Crystal & Space group & Case & lab value & Method & Remark & Result \\
\hline
orthorhombic ZnGeN2 & Pna21 & - & volume 11.40 Å³/atom (diffraction) & MACE-MPA-0 (machine-learned potential) & - & volume 11.8 Å³/atom \\
CaMg5Se6 & C2/m & +1% biaxial strain in the (100) plane & - & PBE0 & - & calculated E$_{g}$^dir 3.871 eV \\
hexagonal digallium trisulfide & - & (0001) in-plane biaxial strain of -1% & unstrained Ga2S3 (monoclinic, Cc): band gap 3.05 eV (single crystal, 300 K, thermoreflectance) & PBEsol & - & calculated E$_{g}$^dir 1.746 eV \\
ScYSb$_{2}$O$_{8}$ & I$\bar{4}$m2, No. 119 & - & - & r²SCAN & - & average electron effective mass 0.43 mₑ \\
MgTaPt2 & P4/mmm & - & - & PBEsol & without LO-TO splitting & highest-frequency Γ mode without LO–TO splitting 291 cm⁻¹ \\
Fe$_{7}$Mn$_{2}$ & P$\bar{3}$1m, No. 162 & - & - & PBEsol & not the ground state; doubtful: the cells may be in different spin or electronic states, so their differences needn't come from the stated change; without LO-TO splitting & highest-frequency Γ mode without LO–TO splitting 293 cm⁻¹ \\
ordered Ga$_{0.8}$Al$_{0.2}$P$_{0.8}$As$_{0.2}$ & Imm2, No. 44 & - & - & PBEsol & doubtful & average electron effective mass 0.32 mₑ \\
HgNaCsO$_{2}$ & I4mm, No. 107 & - & - & LAK & - & volume 25.0 Å³/atom \\
ordered Ga$_{0.75}$Al$_{0.25}$N & R3m, No. 160 & under uniaxial strain of +1.6% in the [11$\bar{2}$0] direction & - & HSE06 & - & lowest q = 0 optical phonon frequency ν$_{opt}$ (minus sign if imaginary) 107.2 cm⁻¹ \\
PbSrBa$_{2}$Te$_{3}$S & Pm, No. 6 & - & - & PBEsol & doubtful & average electron effective mass 0.43 mₑ \\
InScLa & P4/nmm, No. 129 & - & - & PET-OMAD-S (machine-learned potential) & without LO-TO splitting & highest-frequency Γ mode without LO–TO splitting 198 cm⁻¹ \\
HgLaKBr$_{6}$ & P312, No. 149 & external pressure of 1 GPa & - & SevenNet-0 (machine-learned potential) & - & lowest q = 0 optical phonon frequency ν$_{opt}$ (minus sign if imaginary) 25.67 cm⁻¹ \\